GFN1-xTB (tight binding) run on Ga3AlAs4 (space group I-42m), biaxial ε∥ = +1%, (100) plane finished: lowest optical phonon at the zone centre (negative if imaginary) = 60.10 cm⁻¹
EAM (force field) run on CoAg2Cu (space group Pmm2), at 12 GPa finished: volume = 13.4 Å³/atom
PBEsol run on HfTiGeSi3 (space group C2), +1% axial strain along [100] at fixed cross-section finished: mean distance to the nearest neighbour = 2.602 Å, shortest distance from Ge to its first shell of neighbours = 2.597 Å, longest distance from Ge to its first shell of neighbours = 3.314 Å
PBE+D3(BJ) run on WMo3S8 (space group Imm2), biaxial ε∥ = +1.6%, (010) plane finished: calculated smallest direct gap = 1.317 eV
LDA run on Ni3Cu3Sn2 (space group Pm), -1% axial strain in the [100] direction finished: density of states within about 0.2 eV of the Fermi level = 0.451 states/eV per atom, energy relative to the unstrained cell = 0.380 meV/atom, uniaxial stress, positive in tension = -0.793 GPa
PBE+D3(BJ) run on trigonal Te (space group P3121), P = 1.5 GPa finished: volume = 30.9 Å³/atom [lab value: Te (P3221) at ambient pressure: volume = 33.77 Å³/atom (diffraction)]
r2SCAN run on Zr2Ti2Hf3Si5 (space group C2), at 4.5 GPa finished: volume = 17.0 Å³/atom
PBE+rVV10L run on BiGe2SbTe5 (space group P3m1) finished: electron effective mass = 0.14 m_e
vdW-DF-cx run on SnPb4Ge5 (space group Imm2) (remark: doubtful: it includes the strain energy of another functional's geometry) finished: formation energy = 0.24 eV/atom
PET-MAD-S 1.6 (machine-learned potential) run on Sn3Ge7 (space group Cm) finished: volume = 26.5 Å³/atom
PBE run on Ag2O3 (space group Fdd2), -1.5% uniaxial strain along [001] (remark: doubtful) finished: hole mass (harmonic mean over directions) = 3.107 m_e
PET-OMat-S (machine-learned potential) run on AlSb finished: Vickers hardness (empirical estimate) = 4.260 GPa, longitudinal speed of sound in a polycrystal = 4.611 km/s, transverse speed of sound in a polycrystal = 2.628 km/s, elastic Debye temperature = 279.1 K [lab value: Knoop hardness = 4 GPa, longitudinal speed of sound = 4.91 km/s, transverse speed of sound = 2.84 km/s, Debye temperature = 292 K]
r2SCAN run on Co3C (space group Pnma) finished: calculated band gap = 0.00 eV
r2SCAN run on HfZrN (space group Cmmm), +2% axial strain in the [010] direction finished: longest distance from N to its first shell of neighbours = 2.315 Å, mean transverse strain = -0.420 %
PBE+U run on Cs2RbMnF6 (space group I4/mmm) finished: magnetic moment = 0.40 μB/atom
r²SCAN+D3(BJ) run on As2Sb2Se3Te3 (space group Cm) (remark: doubtful: it includes the strain energy of another functional's geometry) finished: formation energy = -0.08 eV/atom
SevenNet-l3i5 (machine-learned potential) run on Mn3CuZn4 (space group Cmmm) finished: volume = 13.5 Å³/atom
PBE run on TiSiN (space group I41md) finished: density of states within about 0.2 eV of the Fermi level = 0.632 states/eV per atom, spin polarisation near the Fermi level = 14.47 %, largest spin moment on one atom = 0.414 μB
PBEsol run on B3P2As (space group Cmc21) (remark: doubtful) finished: electron effective mass = 0.35 m_e
LDA run on TiWAl6 (space group P4/mmm) finished: density of states within about 0.2 eV of the Fermi level = 0.340 states/eV per atom
r²SCAN+rVV10 run on Ga4Te3Se (space group P-3m1), P-3m1 ordered phase, 0% dissimilar pairs (remark: doubtful: it includes the strain energy of another functional's geometry) finished: energy relative to the P3m1 order = -0.075 meV/atom
MACE-MPA-0 (machine-learned potential) run on TaPd5 (space group F-43m) finished: shear modulus (Hill average) = 67.18 GPa, Young's modulus (Hill average) = 180.6 GPa, elastic constant C11 = 275.1 GPa, elastic constant C12 = 152.5 GPa, elastic constant C44 = 71.41 GPa
SevenNet-0 (machine-learned potential) run on Hf2Zr3O10 (space group C2/m), [001], [010] shear strain component = +3% finished: energy relative to the unstrained cell = 2.088 meV/atom, shear stress = 1.998 GPa
GW (G0W0 from PBE) run on Al4SbAs3 (space group P-43m) finished: calculated band gap = 1.29 eV